First-principles data

Al$_{3}$CrS$_{6}$ [R3, No. 146] / DFT-r2SCAN / ρ$_{calc}$: 3.06 g/cm^3 / decomposition energy (negative if stable): 38 meV per atom / atomization energy per atom: 4.37 eV atom⁻¹
WMoO6 [P4/nmm] / r²SCAN+U / net magnetization: 0.00 μ_B/atom
ScZr$_{4}$Os$_{5}$ [R$\bar{3}$m, No. 166], (10$\bar{1}$7)-oriented surface / DFT-r2SCAN / E$_{vac}$ − E$_{F}$: 4.04 eV
HgGaAlSiAs$_{4}$ [I$\bar{4}$, No. 82], (103)-oriented surface / DFT-r2SCAN / surface energy σ: 0.66 J m⁻²
Mg$_{2}$Ni$_{3}$O$_{8}$ [C2/m, No. 12], (100)-oriented surface, no spin / r²SCAN+U / surface energy σ: 0.88 J m⁻²
(PH$_{4}$)Br·3HF [R3, No. 146] / r²SCAN+rVV10 / ΔH$_{f}$: -0.91 eV atom⁻¹
FePd$_{2}$ [I4/mmm, No. 139] / phonons alone in PBEsol, with the spins held in order, at 300 K / ρ$_{ph}$(300 K): 2.32 micro-ohm cm / mean free path of conduction electrons at 300 K limited by lattice vibrations alone: 75.5 nm
Ca2HgAsP [Cmc21] / DFT-HSE06 / calculated minimum direct energy gap: 1.03 eV
Rh$_{6}$VO$_{4}$(PO$_{4}$)$_{5}$ [Amm2, No. 38] / DFT-r2SCAN / ρ$_{calc}$: 5.12 g/cm^3 / decomposition energy (negative if stable): 14 meV per atom / atomization energy per atom: 5.13 eV atom⁻¹
NaAgCo$_{2}$O$_{4}$ [P$\bar{3}$m1, No. 164] / r²SCAN+U / average volume per atom: 10.1 A^3/atom
In$_{2}$C$_{3}$Te$_{3}$ [P3m1, No. 156] / r²SCAN+rVV10 / net magnetization: 0.00 μ_B/atom
MoS$_{2}$ [P$\bar{6}$m2, No. 187] / DFT-HSE06 / calculated E$_{gap}$: 1.76 eV
ordered Sc$_{0.25}$Al$_{0.75}$N [Amm2, No. 38] / r²SCAN, of the electrons alone, at long wavelengths / refractive index anisotropy (Δn): 0.024 / RI: 2.218
ordered Ga$_{1.2}$Al$_{0.8}$O$_{3}$ [C2/m, No. 12] / DFT-r2SCAN / modulus of rigidity (G): 90 GPa / E: 233 GPa
double perovskite CaFeTi$_{2}$O$_{6}$ / r²SCAN+U / compression modulus: 208 GPa
Zn2AlSbS2 [Cmc21] / DFT-r2SCAN / modulus of rigidity (G): 33 GPa / E: 85 GPa
Cu$_{2}$ZnGeSe$_{4}$ [I$\bar{4}$, No. 82] / DFT-HSE06 / calculated E$_{gap}$: 1.05 eV; vs measured: band gap 1.38 eV (powder, diffuse reflectance)
CsRb$_{3}$Hf$_{4}$Ge$_{3}$O$_{16}$ [P1, No. 1], (010)-oriented surface / DFT-r2SCAN / surface energy σ: 0.60 J m⁻²
Mg$_{2}$InSbTe$_{2}$ [R3m, No. 160], (11$\bar{2}$0)-oriented surface / r²SCAN+rVV10 / surface energy σ: 0.46 J m⁻²
FeGa$_{2}$Al [P$\bar{4}$2$_{1}$m, No. 113] / DD-r²SCANH with spin-orbit coupling / calculated E$_{gap}$: 0.76 eV
BaNi3P8 [Cmcm], (010) surface, no spin / DFT-r2SCAN / surface energy σ: 0.49 J m⁻²
WC-type TaN / r²SCAN, harmonic / phonon cutoff frequency from r2SCAN: 641 cm^-1 / lowest phonon frequency at cell-doubling wave vectors from r2SCAN (negative values denote imaginary modes): 151 cm^-1 / ω$_{upper}$/ω$_{lower}$ of the lowest phonon gap (r2SCAN, 1 for no gap): 1.69
Mg$_{3}$B$_{4}$O [R$\bar{3}$m, No. 166], spin-orbit: if heavy / r²SCAN with the coupling to phonons / Sommerfeld coefficient γ (r2SCAN, SOC-corrected where applicable): 6.26 mJ/(mol K²)
Co2Sn3Se3 [R-3], temperature: 300 / DFT-r2SCAN / r2SCAN-BTE phonon thermal conductivity at 300 K, maximised over all directions: 6.09 W m⁻¹ K⁻¹ / Tr(κ$_{L}$)/3 of the isotopically pure material at 300 K (BTE, r2SCAN functional): 5.68 W m⁻¹ K⁻¹ / r2SCAN BTE 4ph share of heat-carrying phonon scattering at T = 300 K: 2.7 % / r2SCAN BTE mean free path Λ$_{50}$ at 50% thermal conductivity accumulation at 300 K: 112.4 nm / lattice thermal conductivity κ$_{a}$ at 300 K from r2SCAN BTE calculations: 5.29 W m⁻¹ K⁻¹ / phonon thermal conductivity along b at 300 K from r²SCAN Boltzmann transport calculations: 5.29 W m⁻¹ K⁻¹